[r²SCAN] CsK3Mg2Pb2 (Pm), Tl substituting for Pb (7-fold site), 25% Tl: unit cell dimension a = 7.138 Å, unit-cell parameter b = 6.677 Å, length of lattice vector c = 7.339 Å, mean dopant-site bond length (CN = 2) = 2.874 Å, ΔV_atom/V_atom = 0.210 %
[GGA-PBEsol] ScPtCu (I4mm): density of states N(E) averaged over approximately EF ± 0.2 eV = 0.528 states/eV per atom, average band velocity magnitude at EF = 4.339 10⁵ m/s, modulus of rigidity (Hill average) = 38.00 GPa, VRH-averaged elastic modulus E = 104.8 GPa, C11 = 157.5 GPa, C12 = 146.0 GPa
[HSE] Pt3Cu4 (C2/m): density of states N(E) averaged over approximately EF ± 0.2 eV = 0.334 states/eV per atom
[r²SCAN] Rb2NbCl6 (Fm-3m), (1 1 1) surface plane, 17.2 Å film: work function Φ = 3.96 eV
[WC] Au5Ag2In6Sb2 (P1), indium-site germanium (Ge_In) (site 4 of 6), 1 in 12: density of states N(E) averaged over approximately EF ± 0.4 eV = 0.327 states/eV per atom
[HSE] Pb2RuBiO6, (001) surface slab, about 8 Å thick (on the ordered crystal's own axes), with Sr for the outermost Pb: total magnetic moment per atom = 0.30 μB per atom
[rev-vdW-DF2] Mg2HgHf3Ti3Ag3 (Cmm2) (remark: doubtful: it includes the strain energy of another functional's geometry): formation energy per atom = -0.10 eV per atom
[r²SCAN] Y4Zr4BiSb3 (Amm2): formation energy per atom = -0.89 eV per atom
[GGA-PBEsol] Zn2V3MnO8 (C2/m), neutral oxygen-site vacancy (v_O) (site 3 of 3), 28-atom cell, from the pure elements: E_f = 4.01 eV
[mBEEF] Ag2AlTe3 (Cc), neutral tellurium-site vacancy (V_Te) (site 3 of 3), 36-atom cell: density of states N(E) averaged over approximately EF ± 0.4 eV = 0.410 states/eV per atom
[HSE] Rb2ZnAsH (P21/m), (0 1 0) surface plane, 8.4 Å film: calculated bandgap energy = 1.56 eV
[MACE-MPA-0 (machine-learned potential)] Fe3Pt4In (Pmmm): cell volume per atom = 15.1 A^3/atom
[r²SCAN] LaTaN2O (Pmc21), nitrogen-site phosphorus (P_N) (4-fold site), 1 in 16: unit cell dimension a = 8.341 Å, unit-cell parameter b = 5.722 Å, length of lattice vector c = 5.749 Å, mean dopant-site bond length (CN = 2) = 2.372 Å, ΔV_atom/V_atom = 2.936 %
[DFT-LDA] HfPt6Ag (P4/mmm), neutral Ag-on-Hf antisite, 32-atom cell: density of states N(E) averaged over approximately EF ± 0.4 eV = 0.850 states/eV per atom
[PET-OMAD-S+D3(BJ) (machine-learned potential)] Sc2Se3 (P-3m1): K0 = 48 GPa
[GGA-PBEsol] LaCu4P3 (P4/mmm): density of states N(E) averaged over approximately EF ± 0.4 eV = 0.329 states/eV per atom
[rVV10] sulfur trioxide (P21/c), sulfur-site boron (B_S), 1 in 8: calculated widest band gap in the vicinity of the Fermi level = 3.390 eV, calculated energy gap between occupied and unoccupied states = 0.373 eV
[PET-OMat-S (machine-learned potential)] VW (Pm-3m), Mo substituting for V, 1 in 16: substitution energy = -0.10 eV
[r²SCAN] Fe5Ge (P-3m1), neutral iron-site vacancy (V_Fe) (next to 11 Fe and 3 Ge), 36-atom cell: density of states N(E) averaged over approximately EF ± 0.4 eV = 0.540 states/eV per atom, spin polarisation near the Fermi level = -35.24 %, total spin magnetic moment of the cell = 75.51 μ_B, maximum spin magnetic moment on a single atom = 2.895 μ_B
[M06-SX] cadmium telluride: calculated widest band gap in the vicinity of the Fermi level = 1.581 eV, calculated energy gap between occupied and unoccupied states = 1.581 eV; vs measured: band gap 1.44 eV (β, 300 K)
[GGA-PBEsol] Gd2SiO5 (P21/c), F substituting for O (site 2 of 5), 1 in 20: calculated widest band gap in the vicinity of the Fermi level = 3.547 eV, calculated energy gap between occupied and unoccupied states = 0.000 eV; vs measured: undoped Gd2SiO5 (P21/c): band gap 5.95 eV
[HSE] SnPt2STe4Se (Cm): calculated bandgap energy = 0.00 eV
[GGA-PBEsol] ZrMnGe2 (P4/nmm), (1 0 0) surface plane, 11.2 Å film (remark: doubtful): spin polarisation near the Fermi level = 3.45 %
[rVV10] Ti2Pt2Se7Te (Pm), platinum-site gallium (Ga_Pt) (next to 5 Se and 1 Te), 1 in 4: density of states N(E) averaged over approximately EF ± 0.4 eV = 0.517 states/eV per atom
[GGA-PBEsol] Li2SnS2Se (Cmc21): cell volume per atom = 22.9 A^3/atom
[r2SCAN+D3(BJ)] BaBi2F12 (P-1), two-dimensional structure, 2 layers (remark: doubtful): hole eff. mass (directional harmonic avg.) = 7.043 mₑ
[r²SCAN] SrPt2CuSi2 (P-3m1), (10-10) surface plane, 7.2 Å film: surface energy σ = 1.62 J/m²
[SevenNet-0 (machine-learned potential)] NiIn3 (P42/mnm): K0 = 69 GPa
[mTASK] K2NiF4-type Ca2SiO4 (I4/mmm), Er substituting for Ca, 1 in 10: total spin magnetic moment of the cell = 2.031 μ_B, maximum spin magnetic moment on a single atom = 2.207 μ_B
[TASK] Ga3PAsSb (Cmc21): hole eff. mass (directional harmonic avg.) = 0.192 mₑ
[GGA-PBEsol] TiIrGe (Pnma), neutral carbon in an interstitial position (C_i), 24-atom cell, from the pure elements: E_f = 1.49 eV
[MACE-MPA-0 (machine-learned potential)] RbAgO2 (Cmcm): K0 = 34 GPa